Formula	Symmetry	Case	Theory	Remark	Magnetic moment [μB per atom]	experiment
Sr2Co2VF12	P-1	-	PBE+U	-	0.29	-
Mn3Cu3AsP2	P-62m	-	DFT (PBE)	not the ground state	1.01	-
VSnS2Se2	P3m1	+0.8% biaxial strain in the (0001) plane	DFT-LDA	-	0.17	-
LiFeNb2O6	Pmm2	under an applied pressure of 8 GPa	WC	-	0.32	-
TiTa3Co8	P-4m2	(001) in-plane biaxial strain of -3%, no out-of-plane cell relaxation	DFT (PBEsol)	-	0.00	-
Mn2FeCo	P4/mmm	+2% strain along [001], no Poisson relaxation	SCAN	-	1.80	-
WMoCo6	P-6m2	-	TPSS	-	0.25	-
VMoCl6	P-31m	(10-10) biaxial strain, ε = -1%	DFT-LDA	-	0.00	-
MnZnTe2	R3m	-	DFT (PBEsol)	not the ground state	1.22	-
cobalt(IV) oxide (CoO2)	-	atomically thin sheet, in-plane uniaxial ε = +3.2%, ⊥ shortest lattice translation, other dimensions kept constant	WC	-	0.32	-
Nb2WMoO8	C2/m	(100) biaxial strain, ε = +2.4%	RPBE+U	-	0.12	-
Gd2OSe2	Pnma	-	DFT-LDA	-	2.80	-
cobalt aluminum oxide spinel	-	(001) biaxial strain, ε = +2.4%	PBE+U	-	0.00	-
Ti2Mo2CN3	P3m1	-1% uniaxial strain along [0001]	rev-vdW-DF2	doubtful	0.12	-
PbTi2NbO6	R32	-	DFT (PBE)	-	0.09	-
NiFe	R-3m	-	LDA (VWN)	-	1.56	NiFe (alloy, Fm-3m): saturation moment per atom = 1.64 μB (magnetic induction)